First-principles data

SCAN gives a neutral Sn vacancy (site 2 of 2) in SnGe2 (P3m1) (24-atom cell, Ge-rich) (remark: doubtful: it includes the strain energy of another functional's geometry) an energy of formation of 3.16 eV.
PBE+D3(BJ) predicts that an atomically thin sheet of MoReS4 (Pmma) (3 layers) has a ⟨dNN⟩ of 2.389 Å, a thickness t measured between outermost atomic centres of 15.40 Å and a mean interlayer d-spacing of 6.050 Å.
DFT-r2SCAN predicts that Rb2PdAgF6 (I4/mmm) (remark: doubtful: this method may have relaxed the cell to another structure than the given one) has a DOS near EF (about ±0.4 eV) of 0.259 states/eV per atom.
DFT-r2SCAN gives ScInAlGaN4 (P2/m) a theoretical energy gap of 1.40 eV.
DFT-PBE gives the point defect V_Si^0 in 2H-carborundum (P63mc) (36-atom cell) an average outward displacement of the defect's nearest neighbors of 0.198 Å and a maximum displacement of a host atom from its unrelaxed position of 0.201 Å.
r2SCAN+SOC predicts that the point defect Ta_V^0 in Ta2VB6 (R-3m) (36-atom cell) has a DOS near EF (about ±0.4 eV) of 0.356 states/eV per atom.
DFT-PBE gives Zn substituting for Ga in monoclinic InGaO3 (C2/m) (25% Zn) (remark: doubtful: a missing or small moment may come from starting with too little spin, or none) a total magnetization of the cell of 0.000 μ_B and a maximum spin magnetic moment on a single atom of 0.000 μ_B.
rVV10 gives the point defect Hg_Al in ScGaAlInO6 (R3) (1 in 4) a total magnetization of the cell of 1 μ_B and a maximum spin magnetic moment on a single atom of 0.185 μ_B.
PET-OMat-S (machine-learned potential) gives Yb4Se3S (Pm-3m) a bulk elastic modulus of 88 GPa.
PET-MAD-S 1.6+D3(BJ) (machine-learned potential) predicts that Cd3HgSeS3 (Pm) has a bulk elastic modulus of 58 GPa.
WC predicts that the point defect H_O (next to 2 Fe) in barium iron tantalate (P4/mmm) (16.7% H) (remark: doubtful) has a total magnetization of the cell of 3.688 μ_B and a maximum spin magnetic moment on a single atom of 3.023 μ_B.
SevenNet-0 (machine-learned potential) predicts that RbNaLi2O2 (Pmn21) (remark: doubtful: the cell and its end members may not have kept one structure) has a RbLiO–NaLiO mixing energy (Pnma endmembers as reference) of 34.00 meV/atom.
DFT-HSE06 predicts that the point defect As_Se in a sheet of Ga2SeS (1 in 8) has a theoretical widest DOS gap near the Fermi level EF of 1.675 eV, a theoretical HOMO-LUMO energy gap ΔEHL of 0.851 eV, a total magnetization of the cell of 1 μ_B and a maximum spin magnetic moment on a single atom of 0.271 μ_B.
DFT-PBE predicts that the (11-20) surface of Ta2Nb2C3 (R3m) (4.7 Å film) (remark: doubtful: it includes the strain energy of another functional's geometry) has a surface formation energy of 3.20 J/m^2.
PET-MAD-S 1.6 (machine-learned potential) predicts that the point defect S_Ge^0 (site 2 of 3) in SnGe3SSe3 (Pm) (32-atom cell, from the pure elements) (remark: doubtful: it includes the strain energy of another functional's geometry) has an energy of formation of 1.33 eV.
AM05 gives the point defect V_Cd^0 in BaCdAlSi2 (P3m1) (30-atom cell, from the pure elements) (remark: doubtful: it includes the strain energy of another functional's geometry) an energy of formation of 0.39 eV.
DFT-PBE gives an atomically thin sheet of Ta3CrTe7Se a DOS near EF (about ±0.4 eV) of 0.402 states/eV per atom, a spin polarization near the Fermi level of 14.35 % and a maximum spin magnetic moment on a single atom of 2.221 μ_B.
SevenNet-0 (machine-learned potential) gives a (001)-oriented surface of rock-salt titanium(IV) carbide (4.3 Å film) a surface formation energy of 1.89 J/m^2. Experiment gives TiC (Fm-3m) a mean surface energy of 1.19 J/m² (face).
HSE06@PBE gives a (010)-oriented surface of orthorhombic dicadmium stannate (14.9 Å film) a theoretical energy gap of 1.89 eV.
PBE+D3(BJ) gives the (11-20) surface of Al3PAs2 (P3m1) (10.0 Å film) a theoretical energy gap of 0.87 eV.
DFT-r2SCAN predicts that the point defect V_Ga^0 in InGaCuO4 (R3m) (28-atom cell) has a DOS near EF (about ±0.4 eV) of 0.211 states/eV per atom, a spin polarization near the Fermi level of 33.13 %, a total magnetization of the cell of 2.464 μ_B and a maximum spin magnetic moment on a single atom of 0.792 μ_B.
PET-MAD-S 1.6 (machine-learned potential) predicts that Sn2SiGe3N8 (Pm) has a formation energy of -0.13 eV per atom.
DFT-PBEsol gives NbWGeSi3 (Amm2) a unit-cell edge length a of 4.609 Å, a unit-cell parameter b of 4.604 Å, a c lattice constant of 8.074 Å, a density ρ of 8.405 g/cm³, a ⟨dNN⟩ of 2.650 Å and a shortest interatomic distance of 2.639 Å.
PBE+rVV10L gives NbSSe (Pm) a DOS near EF (about ±0.2 eV) of 0.787 states/eV per atom.
DFT-PBEsol predicts that a neutral Ca vacancy in K3Ca2SbO6 (Fddd) (24-atom cell) has an average outward displacement of the defect's nearest neighbors of 0.172 Å and a maximum displacement of a host atom from its unrelaxed position of 0.204 Å.
PBE+D3(BJ) gives B1 zinc monoxide a theoretical energy gap of 0.79 eV. In experiments on ZnO (phase not stated), the band gap is 3.37 eV (intrinsic ZnO).
DFT-PBEsol gives a (010)-oriented surface of AuCu3Sn4 (C2/m) (6.3 Å film) a DOS near EF (about ±0.2 eV) of 0.500 states/eV per atom.
DFT-r2SCAN gives an atomically thin sheet of ZrSeTe a theoretical energy gap of 0.00 eV.
MACE-MPA-0 (machine-learned potential) predicts that Ni3Ga4 (C2/m) has a cell volume per atom of 15.1 Å³/atom. Experiment gives Ni3Ga4 (Ia-3d) a volume of 13.27 Å³/atom (diffraction).
DFT-PBE predicts that a (010)-oriented surface of copper germanium selenide (Cc) (17.9 Å film) has an E_vac − E_CBM of 4.71 eV.
DFT-r2SCAN predicts that C substituting for N (site 1 of 3) in HfNb2Mo3N6 (P-6m2) (16.7% C) has a DOS near EF (about ±0.4 eV) of 0.381 states/eV per atom.
HSEsol gives a (11-20)-oriented surface of GaAlNP (P3m1) (8.7 Å film) an ionization energy of 5.43 eV.